First-principles data

Calculations on Na2Li3InO4 (C2) with GAM (remark: doubtful: it includes the strain energy of another functional's geometry) yield an E_f of -1.31 eV/atom.
Calculations on ordered CdCuSi0.5Ge0.5 (P-6m2) with r²SCAN (remark: doubtful: it relaxed to a cell whose proportions differ from the given one's by over 8%) yield an atomic volume of 17.6 Å3/atom.
With SevenNet-l3i5 (machine-learned potential), we obtain for AuPAs (P3m1) (remark: without LO-TO splitting) a highest phonon wavenumber at q = 0 (without LO–TO splitting) of 255 cm-1.
With HISS, we obtain for Ca2Co3Au (R-3m) a magnetic moment per atom of 0.82 μB per atom.
With r²SCAN, we obtain for ordered Cd0.25Zn0.75S (R3m) (at 1.5 GPa) a lowest optical-branch frequency at the BZ center (negative for an imaginary mode) of 39.42 cm-1, a mean electronic dielectric constant ε_∞ of 5.458, a polarization-averaged long-wavelength refractive index of 2.336 and a birefringence Δn (n_e − n_o) of 0.044.
Calculations on Mn4Zn3GaGe4 (Amm2) with r²SCAN yield an average nearest-neighbor distance around Zn (CN = 9) of 2.672 Å.
Calculations on WIr7 (Fm-3m) with BEEF-vdW yield a bulk modulus K of 331 GPa.
Calculations on FePtNi (I4mm) (+2.4% biaxial strain in the (110) plane, other dimensions held) with PBEsol (remark: without LO-TO splitting) yield a highest phonon wavenumber at q = 0 (without LO–TO splitting) of 257 cm-1.
With r²SCAN, we obtain for Cd2HgS2Te (I-4m2) a directionally averaged hole effective mass (harmonic mean) of 0.180 m0.
With PBEsol, we obtain for NiSn (P6/mmm) an atomic volume of 16.8 Å3/atom. As measured, NiSn (P63/mmc) has a volume of 18.18 Å³/atom (diffraction).
With HSE06, we obtain for Ti5W3 (P4/mmm) a DOS within ~0.2 eV of E_F of 0.793 states/eV per atom.
Calculations on VN2S6 (R3) (+0.75% biaxial strain in the (0001) plane) with r2SCAN+D3(BJ) yield a lowest optical-branch frequency at the BZ center (negative for an imaginary mode) of 122.3 cm-1.